{"compound": "Al3GaPt2", "space_group": "Immm", "method": "r2SCAN+rVV10", "formation energy [eV per atom]": -0.80}
{"compound": "AgGaSeTe", "space_group": "I2_12_12_1", "method": "r2SCAN+rVV10", "formation energy [eV per atom]": -0.40}
{"compound": "MgSr2Zn3", "space_group": "P-6m2", "method": "r2SCAN", "formation energy [eV per atom]": -0.16}
{"compound": "BrFSn", "space_group": "P4/nmm", "method": "HSE06+D3", "formation energy [eV per atom]": -1.54}
{"compound": "INa", "space_group": "P6_3/mmc", "lab value": "INa (Fm-3m): formation enthalpy -287.9 kJ/mol, or -1.492 eV/atom (298 K, thermochemical table)", "method": "r2SCAN+rVV10", "formation energy [eV per atom]": -1.40}
{"compound": "LaO2TeY", "space_group": "P4/nmm", "method": "r2SCAN", "formation energy [eV per atom]": -3.26}
{"compound": "LiBe2AlS4", "space_group": "I-4", "method": "r2SCAN", "formation energy [eV per atom]": -1.30}
{"compound": "B19 PtTi", "space_group": "Pmma", "method": "r2SCAN", "formation energy [eV per atom]": -1.00}
{"compound": "FeILi2O6", "space_group": "R-3", "method": "r2SCAN+U", "formation energy [eV per atom]": -1.35}
{"compound": "InRbSe2", "space_group": "I4/mcm", "method": "r2SCAN+rVV10", "formation energy [eV per atom]": -1.11}
{"compound": "Os2Pa", "space_group": "Fd-3m", "method": "r2SCAN", "formation energy [eV per atom]": -0.28}
{"compound": "CsLa2Te3", "space_group": "P-6m2", "method": "BEEF-vdW", "formation energy [eV per atom]": -1.50}